Benchmark for B2 RhGa (Pm-3m)

### Volume
| source | value | notes |
|---|---|---|
| GGA-PBE | 13.99 Å³/atom | calculated |
| PBE0 | 13.49 Å³/atom | calculated |
| LAK | 14.12 Å³/atom | calculated |
| HSE | 13.48 Å³/atom | calculated |
| PET-OMat-S (machine-learned potential) | 14.03 Å³/atom | calculated |
| MACE-MPA-0 (machine-learned potential) | 13.97 Å³/atom | calculated |
| B3LYP | 14.16 Å³/atom | calculated |
| OFR2 | 13.45 Å³/atom | calculated |
| revPBE+D3 | 13.33 Å³/atom | calculated |
| r²SCAN | 13.54 Å³/atom | calculated |
| LDA | 13.15 Å³/atom | calculated |
| MACE-MPA-0 (a learned potential that was trained on PBE), at its own relaxed structure and not DFT's | 13.97 Å³/atom | calculated |
| RPBE | 14.3 Å³/atom | calculated |
| GGA-PBEsol | 13.44 Å³/atom | calculated |
| expt. | 13.55 Å³/atom | diffraction |

### Lattice constant a
| source | value | notes |
|---|---|---|
| rVV10 | 3.062 Å | calculated |
| optB88-vdW | 3.039 Å | calculated |
| LDA | 2.97 Å | calculated |
| vdW-DF-cx | 3.003 Å | calculated |
| r2SCAN+D4 | 2.992 Å | calculated |
| OFR2 | 2.996 Å | calculated |
| GGA-PBE | 3.036 Å | calculated |
| r²SCAN | 3.004 Å | calculated |
| HSE | 2.999 Å | calculated |
| GGA-PBEsol | 2.995 Å | calculated |
| r2SCAN0 | 2.979 Å | calculated |
| rev-vdW-DF2 | 3.021 Å | calculated |
| r2SCAN+rVV10 | 2.993 Å | calculated |
| PBE0 | 2.999 Å | calculated |
| expt. | 3.006 Å | B2 |
| expt. | 3.01 Å | CsCl type |
| expt. | 3.003 Å | diffraction |

### Formation energy
| source | value | notes |
|---|---|---|
| GAM | -1.004 eV/atom | calculated |
| r2SCAN+rVV10 | -0.742 eV/atom | calculated |
| LDA | -0.706 eV/atom | calculated |
| GGA-PBEsol | -0.706 eV/atom | calculated |
| MACE-MPA-0 (machine-learned potential) | -0.706 eV/atom | calculated |
| r2SCAN-L | -0.645 eV/atom | calculated |
| RPA, on the r2SCAN structure | -0.74 eV/atom | calculated |
| r²SCAN | -0.727 eV/atom | calculated |
| PBE0 | -0.976 eV/atom | calculated |
| GGA-PBE | -0.664 eV/atom | calculated |
| HSE | -0.93 eV/atom | calculated |
| vdW-DF2 | -0.436 eV/atom | calculated |
| PET-MAD-S 1.6 (machine-learned potential) | -0.744 eV/atom | calculated |
| PET-OMat (a learned potential that was trained on PBE), at its own relaxed structure and not DFT's | -0.662 eV/atom | calculated |
| expt. | -146.4 kJ/mol, or -0.7587 eV/atom | formation enthalpy, powder, high-temperature direct synthesis calorimetry |
| expt. | -146 kJ/mol, or -0.759 eV per atom | formation enthalpy, give or take 0.024, by direct synthesis calorimetry |